IrAuF₆ (iridium gold fluoride) [R-3]; DFT-PBEsol; computed band gap 0.0 eV
Al₃B₄P₅As₂ [Imm2]; PET-OMAD-S+D3(BJ) (machine-learned potential); elastic Debye temperature 605.7 K
V-Ir-Co compound VIr₄Co₃ [I4/mmm]; PET-OMat-S (machine-learned potential); elastic constant C44 198.6 GPa; Poisson's ratio (Hill average) 0.231; longitudinal speed of sound in a polycrystal 5.256 km/s; transverse speed of sound in a polycrystal 3.111 km/s; elastic Debye temperature 437.9 K
Nb3CrAl2C2 [P3m1]; hybrid DFT (HSE06); computed band gap 0.0 eV
LaIrInGa4 [P4/mmm]; SevenNet-l3i5 (machine-learned potential); energy of formation -0.5 eV per atom
V5Pd [P4/mmm], -0.8% biaxial strain in the (001) plane; OFR2; computed band gap 0.0 eV
Sc-Ta-Fe compound ScTa₄Fe₅ [P4/mmm]; hybrid DFT (HSE06); density of states within about 0.2 eV of the Fermi level 0.278 states/eV per atom; spin polarisation near the Fermi level 59.25 %; largest spin moment on one atom 1.988 μB
ordered AlP₀.₂Sb₀.₈ [I-4], at a pressure of 3 GPa; PET-OMAD-S (machine-learned potential); shear modulus (Hill average) 29.11 GPa; Young's modulus (Hill average) 76.50 GPa; elastic constant C11 100.6 GPa; elastic constant C12 48.65 GPa; elastic constant C13 55.93 GPa; elastic constant C33 94.07 GPa
BiS₂ (bismuth sulfide) [C2/m], under uniaxial strain of +1.6% in the [001] direction, other dimensions fixed; r²SCAN+D3(BJ); mean electron mass 0.46 electron masses
Sr-Cd-Ga compound SrCd₃Ga₂ [P6/mmm]; DFT (r2SCAN); density of states within about 0.2 eV of the Fermi level 0.318 states/eV per atom
Nb-Pt compound Nb₆Pt₇ [R-3m]; DFT-PBEsol; density of states within about 0.4 eV of the Fermi level 0.854 states/eV per atom
Fe-Pd-Pt compound Fe₂Pd₃Pt₃ [Fmmm]; HISS; density of states within about 0.4 eV of the Fermi level 0.432 states/eV per atom; spin polarisation near the Fermi level -17.99 %; largest spin moment on one atom 4.018 μB
Ti₃VSiC₂ [Cmcm]; DFT-PBEsol; elastic Debye temperature 739.5 K
SrAgTeI [P4/nmm]; hybrid DFT (HSE06); computed band gap 1.0 eV
CdAl₂O₄ (cadmium aluminum oxide) [P2₁/m]; DFT-PBEsol; mean electron mass 0.34 electron masses
NaMnAs (sodium manganese arsenide) [P4/nmm], at a pressure of 4.5 GPa; DFT-PBEsol; elastic constant C13 49.35 GPa; elastic constant C33 107.2 GPa; elastic constant C44 31.13 GPa; largest spin moment on one atom 1.623 μB; Poisson's ratio (Hill average) 0.302; longitudinal speed of sound in a polycrystal 4.890 km/s [experiment: NaMnAs (tetragonal Cu2Sb-type, P4/nmm) at ambient pressure: ordered moment 4 μB (powder, for Mn, neutron diffraction)]
TaCuSi (tantalum copper silicide) [P6₃/mmc], constrained to the HfCuSi lattice; hybrid DFT (HSE06); computed band gap 0.0 eV
Mn2CoPt [P4/mmm]; DFT-PBEsol (remark: without LO-TO splitting); top optical phonon 283 cm⁻¹
Sc5Co4Pb [P4/mmm]; PET-OMat-S (machine-learned potential) (remark: without LO-TO splitting); top optical phonon 303 cm⁻¹
CaCoCuSi₂ (calcium cobalt copper silicide) [I-4m2]; hybrid DFT (HSE06) (remark: doubtful: a missing or small moment may come from starting with too little spin, or none); elastic constant C33 186.9 GPa; elastic constant C44 70.70 GPa
Na3AuS2 [R32]; DFT (r2SCAN); computed smallest direct gap 2.611 eV
SrN (strontium nitride) [C2/m]; DFT-PBEsol; density of states within about 0.2 eV of the Fermi level 0.523 states/eV per atom
Co₂Pd₂SbAs [P4mm]; BLYP; density of states within about 0.2 eV of the Fermi level 0.205 states/eV per atom
WSeTe, two-dimensional crystal; DFT (r2SCAN); mean distance to the nearest neighbour 2.607 Å; height between the outermost atoms 3.461 Å; lattice constant a 3.436 Å; mean distance from the W site to its 6 nearest neighbours 2.634 Å